Calculated properties

1. fluorite-type PtSn2 (space group Fm-3m): PET-MAD-S 1.6 (machine-learned potential) lowest optical-branch frequency at the BZ center (negative for an imaginary mode) 129.0 cm^-1
2. LaRu2Ge2 (space group I4/mmm), -2% (110) biaxial strain: DFT (PBEsol) (remark: without LO-TO splitting) highest Γ-point phonon frequency 301 cm^-1
3. BiSbS3, free-standing 2D crystal: DFT (PBE) electron affinity 5.18 eV
4. Cs2PdAgF6 (space group Fm-3m): DFT (PBE) near-Fermi-level density of states (DOS, window half-width ≈ 0.2 eV) 0.415 states/eV per atom
5. LiCuS (space group F-43m): DFT (PBEsol) formation enthalpy -0.76 eV atom⁻¹
6. ScBiO3 (space group P6_3/mmc): DFT (PBE) mean atomic volume 15.8 A^3/atom [experimental value: ScBiO3 (C2): volume = 13.73 Å³/atom (diffraction)]
7. In3Sb (space group Pmm2), -2.4% (100) biaxial strain: DFT (PBE) mean in-plane stress σ_∥ (positive = tensile) -1.945 GPa
8. Bi2IrFeO6 (space group P4mm): DFT (PBE) cell length a 3.925 Å, unit-cell parameter c 8.759 Å, crystallographic density D_x 9.376 g/cm3, average nearest-neighbour interatomic distance 2.062 Å
9. zeta-niobium pentoxide, -1% uniaxial deformation along [010]: DFT (PBEsol) electron effective mass m* 1.13 m_0 [experimental value: unstrained Nb2O5 (phase not stated): electron mass = 3 m_e (density-of-states)]
10. HfZr3Ti2N6 (space group Amm2): MACE-MPA-0 (machine-learned potential) isotropic shear modulus μ (Hill approximation) 128.2 GPa, Young's modulus E in the Hill approximation 331.1 GPa, Poisson's ratio (Hill) 0.292, aggregate compressional wave velocity V_P 7.543 km s⁻¹, speed of sound (shear waves, polycrystal) 4.090 km s⁻¹, elastic Debye temperature θ_D 603.5 K
11. rock-salt ZnO (space group Fm-3m), +1% biaxial strain in the (111) plane: SevenNet-l3i5 (machine-learned potential) mean atomic volume 10.3 A^3/atom [experimental value: unstrained ZnO (P63mc): volume = 11.90 Å³/atom (293 K, diffraction)]
12. CoPt3Si4 (space group Pm): DFT (PBEsol) near-Fermi-level density of states (DOS, window half-width ≈ 0.2 eV) 0.263 states/eV per atom
13. zinc-blende aluminum phosphide, +2.4% uniaxial deformation along [110]: DFT (r2SCAN) calculated E_gap 1.76 eV [experimental value: unstrained AlP (F-43m): band gap = 2.5 eV (300 K)]
14. CaSnZr2O6 (space group P4/mmm): PW91 electron effective mass m* 0.72 m_0
15. Bi4S3Te3 (space group R3m), +1% uniaxial deformation along [1-100]: PET-MAD-S 1.6+D3(BJ) (machine-learned potential) E_strained − E_unstrained 0.541 meV atom⁻¹, longitudinal stress in uniaxial tension (+) or compression (−) 0.580 GPa
16. Mo7Ag (space group C2/m): DFT (PBEsol) near-Fermi-level density of states (DOS, window half-width ≈ 0.2 eV) 0.688 states/eV per atom
17. Ge11Sn (space group Cm): SevenNet-0 (machine-learned potential) formation enthalpy 0.01 eV atom⁻¹
18. alpha-cristobalite silica (space group P4_12_12): BKS (force field) mean atomic volume 13.2 A^3/atom [experimental value: volume = 14.35 Å³/atom (diffraction)]
19. WTiO4 (space group P-6m2): DFT (r2SCAN) (remark: doubtful: it includes the strain energy of another functional's geometry) formation enthalpy -2.36 eV atom⁻¹
20. BaNCSCl (space group P2_1/m), +3% uniaxial deformation along [010]: DFT (PBE) longest Ba–X distance (X = first-shell neighbor) 3.688 Å, mean transverse normal strain -1.205 %
21. TiHfCO (space group R3m), using the TiHfCN cell parameters: DFT (LDA) near-Fermi-level density of states (DOS, window half-width ≈ 0.2 eV) 0.343 states/eV per atom, average band velocity magnitude at E_F 5.613 10⁵ m/s
22. HfTiS4 (space group Pc): DFT (PBE) calculated E_gap 0.37 eV
23. Cr6SiAs (space group Pm-3): WC (remark: doubtful: it includes the strain energy of another functional's geometry) formation enthalpy -0.21 eV atom⁻¹
24. bismuth triiodide (BiI3), free-standing 2D crystal: HSE06+D3(BJ) calculated smallest direct gap 3.442 eV
25. RbFeCrF6 (space group Imma): PBE+U cell length a 7.318 Å, lattice constant b 7.518 Å, unit-cell parameter c 10.62 Å
26. In3GaTe4 (space group I-42m): PW91 (remark: doubtful: it includes the strain energy of another functional's geometry) formation enthalpy -0.26 eV atom⁻¹
27. NiWO4 (space group P2/c), spins alternating (001) planes: mBJ total magnetic moment per atom 0.00 μ_B/atom
28. W4S5Se3 (space group P3m1), -3% (0001) biaxial strain, out-of-plane dimension fixed: GFN1-xTB (tight binding) hole eff. mass (directional harmonic avg.) 0.845 m_0, E_strained − E_unstrained 24.24 meV atom⁻¹, mean in-plane stress σ_∥ (positive = tensile) -7.813 GPa
29. Sr2CrN3 (space group P-1), 6 GPa: MS2 electron effective mass m* 1.06 m_0
30. InAl2P2As (space group P3m1): PET-OMat-S (machine-learned potential) lowest optical-branch frequency at the BZ center (negative for an imaginary mode) 57.59 cm^-1
31. bcc gold: DFT (PBE) mean atomic volume 17.9 A^3/atom [experimental value: Au (Fm-3m): volume = 16.88 Å³/atom (293 K, diffraction)]
32. TlAlSb2 (space group P-4m2), using the InAlSb2 cell parameters: DFT (PBE) stiffness matrix element C44 25.95 GPa, Poisson's ratio (Hill) 0.311, aggregate compressional wave velocity V_P 3.474 km s⁻¹, speed of sound (shear waves, polycrystal) 1.819 km s⁻¹, elastic Debye temperature θ_D 188.2 K